crystal & space group & case & theory & remark & enthalpy of formation [eV/atom] & observed \\
\hline
HfNbO₄ & P2₁ & - & PBE & - & -3.0 & - \\
H₂Hg₂O₅Si & Imm2 & - & MACE-MPA-0 (machine-learned potential) & doubtful: it relaxed to a cell whose proportions differ from the given one's by over 8% & -1.4 & - \\
CuSnO2 & P4/nmm & - & r2SCAN & doubtful: it includes the strain energy of another functional's geometry & -0.9 & - \\
AgMgTiTl & F-43m & - & PET-OMat-S (machine-learned potential) & - & 0.1 & - \\
CoLiN₂Sr₂ & P4₂/mnm & FM spin arrangement & PBE & - & -0.5 & - \\
Ba₂LaO₆V & I4/m & - & LAK & doubtful: it includes the strain energy of another functional's geometry & -3.1 & - \\
Sr2ZrRuO6 & P4/mbm & - & PBE & - & -2.6 & - \\
TiSnSi2O8 & P3 & - & r2SCAN & doubtful: it includes the strain energy of another functional's geometry & -2.7 & - \\
YGaAl2N4 & P3m1 & - & PET-OMat-S (machine-learned potential) & - & -1.1 & - \\
ordered Sc₀.₅Al₀.₅N & P3m1 & - & PET-OMat-S (machine-learned potential) & - & -1.5 & - \\
AlCoSm & Pnma & - & PBE & - & -0.4 & - \\
ordered Mg₀.₄Hg₀.₂Zn₀.₄Te & R3m & R3m-ordered, unlike-pair fraction 12% & vdW-DF-C09 & doubtful: it includes the strain energy of another functional's geometry & -0.4 & - \\
Ba4ZrO6 & R-3c & - & PBE & doubtful: it includes the strain energy of another functional's geometry & -2.8 & - \\
cubic Laves phase Cu₂Mg & - & - & PET-OMat-S (machine-learned potential) & - & -0.1 & formation enthalpy -33.55 kJ/mol (calorimetry) \\
molybdenum digermanide & Pnma & - & SevenNet-l3i5 (machine-learned potential) & - & -0.2 & - \\
Pb4SSeTe2 & Pm & - & LDA & doubtful: it includes the strain energy of another functional's geometry & -0.4 & - \\